Calculated properties

compound; space group; system; functional; remark; result; observed
CsF6Pb2Rb; Pm; -; PBEsol; doubtful; volume 24 Å³/atom; -
MgCd3Pd6Si2; R3m; -; r2SCAN; -; "density of states within about 0.4 eV of the Fermi level 0.264 states/eV per atom; highest zone-centre vibration of the computed cell 413.8 cm⁻¹"; -
Pd4Ti; I4/m; in the TiCu4 lattice; LDA; -; density of states within about 0.2 eV of the Fermi level 0.879 states/eV per atom; -
PSiW2; P4mm; -; LDA; -; lowest optical phonon at the zone centre (negative if imaginary) 156.5 cm⁻¹; -
rocksalt NTi; -; (111)-plane biaxial strain: +1%; PET-MAD-S 1.6 (machine-learned potential); -; volume 10 Å³/atom; unstrained NTi (Fm-3m): volume = 9.51 Å³/atom (diffraction)
rhombohedral AlLaO3; R-3c; uniaxial strain ε = +0.8% along [0001]; PBEsol; without LO-TO splitting; top optical phonon 748 cm-1; -
anti-ThCr2Si2-type BiEr2O2; I4/mmm; -; HSE06; -; "density of states within about 0.2 eV of the Fermi level 0.090 states/eV per atom; spin polarisation near the Fermi level -0.11 %; largest spin moment on one atom 2.963 μB"; -
Zr6InAl; Pm-3; -; SevenNet-l3i5 (machine-learned potential); -; lowest optical phonon at the zone centre (negative if imaginary) 60.46 cm⁻¹; -